First-principles data

Hf1 Se8 Sn2 Zr1, 2D sheet, biaxial strain ε∥ = +3% by LDA => work function Φ 6.2 eV
brookite (TiO2), biaxial ε∥ = +1.6%, (010) plane by PBE => cell length a 5.248 angstrom, lattice parameter b 9.097 angstrom, c-axis lattice parameter 5.584 angstrom, crystallographic density Dx 3.980 g/cm3, nearest-neighbor distance averaged over all atoms 1.885 angstrom, shortest O nearest-neighbour distance 1.860 angstrom [observed: TiO2 (Pbca): a = 5.138 Å (single crystal, 298 K, single-crystal X-ray diffraction, on the paper's own axes); unstrained TiO2 (brookite, Pbca): density = 4130 kg/m³]
Ni2 Pd1 (Immm, No. 71), opposite spins on successive (110) layers by PBEsol (remark: doubtful) => average DOS within approximately ±0.4 eV of the Fermi level 2.073 states/eV per atom
ordered TiSi0.5Ge0.5 (P-6m2, No. 187), biaxial ε∥ = -1.6%, (0001) plane by LDA => calculated band-gap energy 0.0 eV
Cs1 F3 Tl1 (Fm-3m, No. 225), +1.6% biaxial (110) strain at constant perpendicular cell length by PBE => calculated minimum direct band gap 2.840 eV
Al1 La1 Nb2 O8 (Cm, No. 8) by rSCAN => CBM effective mass 1.27 m0
ordered CdS0.5Se0.5 (P3m1, No. 156) by PBE (remark: without LO-TO splitting) => highest optical phonon frequency at Γ 248 1/cm
NdFeAgSi3 (P-6m2) by PBE => total magnetic moment per atom 0.6 μB per atom